Calculated properties

According to DFT (PBE), GeSiC2 in No. 122 has a ΔEf of 0.05 eV atom⁻¹.
According to PBE0, Li2ZnTiH8 in P-1 (at 15 GPa) (remark: doubtful: the run may have ended in a false, metastable or unconverged electronic or spin state) has a calculated Eg of 0.00 eV.
At the DFT (PBE) level, HgCd5S3Te3 in No. 156 (+1% biaxial strain parallel to (11-20)) shows a volume of 31.4 Å^3/atom.
According to HSEsol, In2AuCl3 in P-3m1 has a calculated lowest direct band-gap energy E_dir of 1.847 eV.
According to Stillinger-Weber (force field), CdZnSe2 in P3m1 (+1% biaxial strain in the (0001) plane) has a volume of 25.4 Å^3/atom.
At the DFT (PBEsol) level, B2 ZnAg shows an elastic stiffness constant C44 of 66.63 GPa and a Hill-averaged Poisson ratio of 0.391. When it is measured, the C44 is 54.8 GPa (ultrasonic pulse-echo data of Matsuo 1980).
According to r2SCAN meta-GGA, Si4C3Ge in No. 38 has a lattice parameter a of 3.206 angstrom, a b of 6.659 angstrom, a c of 9.447 angstrom, a crystal density of 3.640 g cm⁻³ and an average distance from each atom to its closest neighbor of 1.957 angstrom.
At the DFT (PBE) level, Ti2SiGe in No. 47 (+3% biaxial strain parallel to (001)) (remark: doubtful) shows an elastic strain energy of 15.74 meV/atom.
According to r2SCAN+rVV10, WMoSe6 in Amm2 has a density of states within about 0.2 eV of the Fermi energy of 0.457 states/eV per atom.
At the HSEsol level, a sheet of GaS (+4.8% biaxial strain in its plane) shows an ionization potential (IP) of 6.64 eV.
At the rSCAN level, SnSiO4 in No. 216 (remark: doubtful) shows a direction-averaged hole mass mh (harmonic mean) of 2.529 m_e.
According to WC, NiRu2VSi4 in No. 6 (cell parameters taken from HfRu2NiSi4) has a magnetization M of 0.14 μB per atom.
According to GW (G0W0@PBE), TiSi2O6 in No. 21 has a calculated lowest direct band-gap energy E_dir of 7.248 eV.
According to DFT (PBEsol), AlPN2 in R3m (on the lattice of AlBN2) has a density of states within about 0.2 eV of the Fermi energy of 0.187 states/eV per atom and a mean carrier speed at the Fermi energy of 3.559 10⁵ m/s.
According to HSE06 hybrid DFT, a 2D slab of SnO (isotropic in-plane strain of -1%) has a conduction band minimum below the vacuum level of 2.69 eV.
According to PET-MAD-S 1.6 (machine-learned potential), PbGe7 in No. 25 has a GH of 30.66 GPa, an isotropic Young's modulus in the Voigt–Reuss–Hill (VRH) scheme of 77.51 GPa, a Hill-averaged Poisson ratio of 0.264, a longitudinal wave velocity of the polycrystalline aggregate of 4.026 km/s, an isotropic aggregate VS of 2.279 km/s and a Debye temperature from elastic constants of 257.5 K.
At the r2SCAN meta-GGA level, cubic ZrO2 in No. 225 shows a lattice parameter a of 5.092 angstrom, a crystal density of 6.199 g cm⁻³ and an average distance from each atom to its closest neighbor of 2.205 angstrom. When it is measured, a = 5.07 Å (fluorite) and the density is 5.89 g/cm³ (cubic, single crystal, synthetic gem cubic zirconia).
According to PET-OMat-S (machine-learned potential), Fe2CuAuAs2 in No. 115 has a ΔEf of 0.19 eV atom⁻¹.
According to rev-vdW-DF2, Bi2SnSb2Te7 in No. 156 (+0.8% biaxial strain parallel to (0001)) (remark: doubtful: the gap is so narrow that the bands may be crossed or inverted) has a calculated lowest direct band-gap energy E_dir of 0.123 eV.
At the rev-vdW-DF2 level, O1-CoO2 in No. 164 shows a frequency of the lowest Γ-point optical mode (negative values denote imaginary frequencies) of 459.4 cm-1.
According to DFT (PBEsol), VAlGe2 in No. 160 (pressurized to 20 GPa) has a crystal density of 6.848 g cm⁻³, an average distance from each atom to its closest neighbor of 2.537 angstrom, a smallest first-neighbour distance of vanadium of 2.558 angstrom, a first-shell V bond distance (max.) of 2.730 angstrom and a relative volume change of -25.12 %.
According to r2SCAN meta-GGA, NiSb in No. 194 (wurtzite-type initial configuration) (remark: doubtful) has a mean carrier speed at the Fermi energy of 5.745 10⁵ m/s.
At the PET-OMAD-S (machine-learned potential) level, SnK2Br6 in No. 14 shows a volume of 32.6 Å^3/atom.
At the DFT (PBE) level, Ti3SiO8 in No. 12 shows a calculated Eg of 1.44 eV.